Crystal & Space group & Functional & Volume [Å^3/atom] & experiment \\
\hline
MoNiP & Pnma, orthorhombic & DFT-r2SCAN & 12.2 & MoNiP (P-62m): volume 12.24 Å³/atom (diffraction) \\
Np2NiC2 & I4/mmm, tetragonal & DFT-r2SCAN & 15.2 & - \\
rock-salt KCl & Fm-3m & r²SCAN+rVV10 & 30.3 & volume 30.94 Å³/atom (diffraction) \\
Sr2YNbO6 & P2_1/c, monoclinic & DFT-r2SCAN & 14.1 & volume 14.05 Å³/atom (293 K, diffraction) \\
NaLuTiO4 & Pnma, orthorhombic & DFT-r2SCAN & 13.7 & - \\
Zn3(PO4)2 & P-1 & r²SCAN+rVV10 & 11.0 & Zn3(PO4)2 (C2/c): volume 12.80 Å³/atom (diffraction) \\
ZrCu4Al8 & I4/mmm & DFT-r2SCAN & 14.9 & - \\
GeO2 & Pmmn, orthorhombic & HSE06+D3 & 10.2 & GeO2 (P42/mnm): volume 9.22 Å³/atom (diffraction) \\
LiMo2Ni6 & Immm, orthorhombic & DFT-r2SCAN & 11.8 & - \\
BeSbF5 & P4/n, tetragonal & r²SCAN+rVV10 & 14.7 & - \\
ZrIrCuSn & F-43m & DFT-r2SCAN & 16.9 & - \\
Rb2PtI6 & Fm-3m & r²SCAN+rVV10 & 38.8 & volume 39.20 Å³/atom (diffraction) \\